DFT results

PdPbF6 (R-3m) by PBEsol → length of lattice vector a 7.300 Å, c-axis lattice parameter 6.937 Å, theoretical density 6.654 g cm⁻³, mean NN distance 2.014 Å
orthorhombic MnCoPtNi (Pmmm), (001) plane strained biaxially by +0.75% by r2SCAN → length of lattice vector a 3.626 Å, b lattice parameter 3.770 Å, c-axis lattice parameter 3.794 Å, theoretical density 11.77 g cm⁻³, mean NN distance 2.615 Å, d$_{min}$(Co–first shell) 2.615 Å
tetragonal GaAl$_{3}$P$_{2}$Sb$_{2}$ (P$\bar{4}$m2), uniaxial strain ε = +2% along [001] by r2SCAN → length of lattice vector a 4.095 Å, c-axis lattice parameter 11.79 Å, theoretical density 3.832 g cm⁻³, mean NN distance 2.498 Å, d$_{min}$(P–first shell) 2.431 Å, longest center-to-vertex distance in the P coordination polyhedron 2.436 Å
orthorhombic Rh$_{2}$B (Pnnm) by r2SCAN (remark: doubtful: a label or description may not fit the structure that was computed) → length of lattice vector a 4.548 Å, b lattice parameter 4.958 Å
tetragonal Mg$_{2}$YSnN (P4/mmm) by PBEsol → length of lattice vector a 4.391 Å, c-axis lattice parameter 4.714 Å, theoretical density 4.937 g cm⁻³, mean NN distance 2.410 Å
orthorhombic Al$_{2}$NP (Pmc2$_{1}$), at 12 GPa by r2SCAN → length of lattice vector a 3.380 Å, b lattice parameter 5.887 Å, c-axis lattice parameter 5.474 Å, theoretical density 3.017 g cm⁻³, mean NN distance 1.976 Å, d$_{min}$(Al–first shell) 1.867 Å
TiSiN2O (Cc) by r2SCAN → length of lattice vector a 9.546 Å, b lattice parameter 5.802 Å, c-axis lattice parameter 5.084 Å, theoretical density 2.830 g cm⁻³, mean NN distance 1.707 Å, ∠(a, c) of the conventional cell 90.26 degrees
O3-NaCoO$_{2}$, (0001) plane strained biaxially by +1% by PBEsol → length of lattice vector a 2.919 Å, c-axis lattice parameter 15.34 Å, theoretical density 5.011 g cm⁻³, mean NN distance 2.033 Å, d$_{min}$(O–first shell) 1.935 Å, longest center-to-vertex distance in the O coordination polyhedron 1.935 Å; vs measured: unstrained NaCoO2 (O3-type layered, R-3m): a = 2.886, c = 15.587 Å (300 K, hexagonal setting, synchrotron powder XRD)
tetragonal Ag$_{2}$InGaSe$_{4}$ (I$\bar{4}$) by HSE06 → length of lattice vector a 6.094 Å, c-axis lattice parameter 11.49 Å, theoretical density 5.571 g cm⁻³, mean NN distance 2.510 Å
tetragonal AgHg$_{2}$GaTe$_{4}$ (I$\bar{4}$2m) by r2SCAN → length of lattice vector a 6.462 Å, c-axis lattice parameter 12.66 Å, theoretical density 6.843 g cm⁻³, mean NN distance 2.714 Å
α-Sn (Fd$\bar{3}$m), at 2 GPa by r2SCAN → length of lattice vector a 6.476 Å, theoretical density 5.805 g cm⁻³, mean NN distance 2.804 Å, d$_{min}$(Sn–first shell) 2.804 Å, longest center-to-vertex distance in the Sn coordination polyhedron 2.804 Å, volume strain ε$_{V}$ -4.118 %; vs measured: Sn (α (gray tin, diamond cubic), Fd-3m) at ambient pressure: a = 6.489 Å (298 K), density = 5.77 g/cm³
Al5P2AsSb2 (R3m) by r2SCAN → length of lattice vector a 4.094 Å, c-axis lattice parameter 50.37 Å, theoretical density 3.511 g cm⁻³, mean NN distance 2.464 Å
orthorhombic Ge$_{2}$Si$_{5}$C (Amm2) by r2SCAN → length of lattice vector a 3.683 Å, b lattice parameter 7.484 Å, c-axis lattice parameter 10.55 Å, theoretical density 3.401 g cm⁻³, mean NN distance 2.187 Å, average bond length from Si to its 2 closest atoms 2.259 Å
A15 Nb$_{3}$Rh, (111) plane strained biaxially by +1% by r2SCAN → length of lattice vector a 5.164 Å, theoretical density 9.206 g cm⁻³, mean NN distance 2.654 Å, d$_{min}$(Rh–first shell) 2.869 Å, longest center-to-vertex distance in the Rh coordination polyhedron 2.905 Å, relative change in the (111) interplanar spacing -1.062 %; vs measured: unstrained Nb3Rh (W3O type (cP8), Pm-3n): a = 5.132 Å (polycrystal, X-ray diffraction)
triclinic InGaSeTe (P1) by r2SCAN+D3(BJ) → length of lattice vector a 4.082 Å, b lattice parameter 5.459 Å, c-axis lattice parameter 5.880 Å, theoretical density 5.530 g cm⁻³, mean NN distance 2.563 Å, average bond length from Se to its 3 closest atoms 2.615 Å
trigonal BaZnO$_{2}$ (P3$_{1}$21) by HSE06 → length of lattice vector a 5.887 Å, c-axis lattice parameter 6.727 Å, theoretical density 5.791 g cm⁻³, mean NN distance 2.110 Å, d$_{min}$(Zn–first shell) 1.930 Å, longest center-to-vertex distance in the Zn coordination polyhedron 2.027 Å; vs measured: a = 5.886 Å (hexagonal, distorted low-quartz type)